fergusonite LuNbO4, F interstitial defect (F_i) by r²SCAN, against HSE06's band edges -> donor ionisation energy (E_C − E_D) 3.31 eV, deepest defect level measured from the nearest band edge 1.92 eV, acceptor charge transition level referenced to the VBM 1.92 eV
LuAG (Al5Lu3O12) by an estimate of Ce³⁺'s light (r²SCAN+U ΔSCF and a learned potential's force constants) -> predicted Stokes shift ΔS of the Ce³⁺ activator 0.23 eV, estimated FWHM of each of the two Ce³⁺ emission bands at room temperature 207 meV
calcium bismuth selenide (Ca2Bi2Se5) in P-3m1, trigonal by r²SCAN+rVV10 -> crystal density 5.94 g cm⁻³, energy relative to competing phases 15 meV/atom, cohesive energy per atom 3.83 eV atom⁻¹
AsCdInS in Pmn21, orthorhombic by DFT-HSE06 -> calculated minimum direct band gap 0.86 eV, calculated energy gap including spin-orbit interaction 0.84 eV
Ru2Zn2B in Cmcm, (010) surface by DFT-r2SCAN -> E_surf 1.2 J/m²
scandium gallium telluride (Sc10Ga3Te3) in P-62m, hexagonal by DFT-r2SCAN -> enthalpy of formation -0.8 eV atom⁻¹
YNiIn2 in Cmcm, (010) surface by DFT-r2SCAN -> ΔE_O* (r2SCAN) -1.774 eV
RbInMo2O8 in P-3m1 by DFT-r2SCAN -> enthalpy of formation -2.1 eV atom⁻¹
Hf2Mn3Ir in P63/mmc by DFT-r2SCAN (remark: the magnetic order is undecided) -> maximum local moment m_max 3.12 Bohr magnetons, μ_0M 0.00 T, magnitude of the spin polarization at the Fermi level 0.00 %, ferromagnetic stabilization energy relative to the lowest competing magnetic order -46 meV per magnetic atom
edgarbaileyite (Hg6O7Si2) by r²SCAN+rVV10 -> modulus of rigidity (G) 25 GPa, Young's modulus (Y) 67 GPa
iron oxide (Fe9O10) in P-1, triclinic, ion: Cu, by: interstitial, directions: 1 by a learned potential (on structures that it relaxed and DFT didn't) (remark: here with no correction for the supercell's size) -> E_m (Cu_i, lowest-barrier path, MLIP) 1.804 eV
copper gallium aluminum oxide (Cu4GaAl7O16) in P2/m, monoclinic by r²SCAN+U -> crystal density 4.82 g cm⁻³, energy relative to competing phases 45 meV/atom